Calculated properties

## InAlNSb in R3m, rhombohedral, selenium incorporated on the nitrogen sublattice (SeN), 25% Se doping
DFT-LDA results
electronic DOS in a window of about ±0.4 eV centered on the Fermi energy: 0.213 states/eV per atom

## w-BN in P63mc
HSE06@PBE results
calculated minimum direct band gap: 9.905 eV
observed: BN (hexagonal (layered), P63/mmc): smallest direct gap 6.42 eV (film, 300 K, photocurrent excitation spectroscopy)

## Cd$_{2}$HgS$_{2}$Se in P3m1, trigonal, aluminum incorporated on the mercury sublattice (AlHg), 1 of 4 replaced
GGA-PBEsol results
remark: doubtful: it includes the strain energy of another functional's geometry
substitutional energy: -1.17 eV

## (100) lanthanum silver oxysulfide surface in P4/nmm, tetragonal, 4.0-Å-thick slab
GGA-PBEsol results
⟨d$_{NN}$⟩: 2.362 Å
separation of the film's two opposite outermost atomic planes: 2.692 Å
smallest interatomic separation: 2.236 Å

## (10$\bar{1}$1) AuCu$_{4}$ surface in R$\bar{3}$m, rhombohedral, 9.2-Å-thick slab
DFT-LDA results
⟨d$_{NN}$⟩: 2.440 Å
separation of the film's two opposite outermost atomic planes: 7.717 Å
smallest interatomic separation: 2.377 Å

## MgScSe$_{2}$I in I$\bar{4}$m2, tetragonal
GGA-PBE results
calculated largest eigenvalue gap in the neighborhood of the Fermi level: 1.753 eV
calculated gap between the highest occupied and lowest unoccupied levels: 1.753 eV

## (11$\bar{2}$0) AlCu surface in R$\bar{3}$m, rhombohedral, 9.6-Å-thick slab
GGA-PBE results
electronic DOS in a window of about ±0.2 eV centered on the Fermi energy: 0.375 states/eV per atom

## ZrNF in F-43m, (110) surface, 5.5 Å film
GGA-PBE results
remark: doubtful: it includes the strain energy of another functional's geometry
E$_{surf}$: 0.96 J m-2

## Li$_{2}$TaNbO$_{6}$ in R$\bar{3}$, rhombohedral, titanium incorporated on the niobium sublattice (TiNb), 1 of 4 replaced
GGA-PBEsol results
remark: doubtful
substitutional energy: 1.68 eV

## (11$\bar{2}$0) PdTeSe surface in P3m1, trigonal, 3.9-Å-thick slab
GGA-PBEsol results
E$_{surf}$: 0.60 J m-2

## NaSb$_{3}$F$_{10}$ in P6$_{3}$, hexagonal
GGA-PBE results
cell parameter a: 8.405 Å
c: 8.112 Å
observed: a = 8.285, c = 7.6 Å (diffraction)

## cubic zinc indium sulfide in Fd$\bar{3}$m, cubic, neutral sulfur vacancy (VS), 28-atom simulation cell
HSE06@PBE results
calculated largest eigenvalue gap in the neighborhood of the Fermi level: 1.344 eV
calculated gap between the highest occupied and lowest unoccupied levels: 1.344 eV
observed: undoped ZnIn2S4 (spinel, Fd-3m): band gap 2.4 eV (80 K, photoluminescence and resonant Raman)

## praseodymium(III) oxide in P$\bar{3}$m1, trigonal
SevenNet-0 (machine-learned potential) results
average volume per atom: 16.1 Å³/atom
observed: Pr2O3 (P321): volume 15.40 Å³/atom (diffraction)

## (001) aluminum surface, 6.1-Å-thick slab
MEAM (force field) results
E$_{surf}$: 0.85 J m-2
observed: Al (Fm-3m): mean surface energy 0.98 J/m² (solid-vapor surface)

## ZnSiN2 in R-3m, (11-20) surface, 7.1 Å film
DFT-LDA results
conduction band minimum below the vacuum level: 4.37 eV

## Hf$_{3}$ScN$_{4}$ in Pm$\bar{3}$m, cubic
r²SCAN results
E$_{form}$: -2.01 eV/atom

## Sn2CGe in R3m, (11-20) surface, 7.7 Å film
DFT-LDA results
ionization energy: 4.43 eV

## NbMoS$_{4}$ in Pmma, orthorhombic, two-dimensional (2D) nanosheet, 1L
DFT-LDA results
calculated band gap: 0.00 eV

## RhGe in Pnma, (001) surface, 16.1 Å film
GGA-PBE results
remark: doubtful: it includes the strain energy of another functional's geometry
E$_{surf}$: 1.52 J m-2

## (11$\bar{2}$0) YTeCl surface in P6$_{3}$mc, hexagonal, 6.4-Å-thick slab
GGA-PBEsol results
E$_{surf}$: 0.57 J m-2

## (110) gold surface, 8.7-Å-thick slab
PW91 results
electronic DOS in a window of about ±0.2 eV centered on the Fermi energy: 0.320 states/eV per atom

## Sr$_{2}$SeS in P4/mmm, tetragonal
GLLB-SC results
calculated band gap: 4.67 eV

## (11$\bar{2}$0) MgZnO$_{2}$ surface in P3m1, trigonal, 9.9-Å-thick slab
revPBE results
conduction band minimum below the vacuum level: 3.46 eV

## CoAgAl$_{2}$ in P4/mmm, tetragonal, nickel incorporated on the cobalt sublattice (NiCo), with 25% nickel and -3% equibiaxial strain parallel to (001) in the ordered crystal's frame
DFT-LDA results
electronic DOS in a window of about ±0.4 eV centered on the Fermi energy: 0.443 states/eV per atom
maximum local spin moment: 0.021 μ_B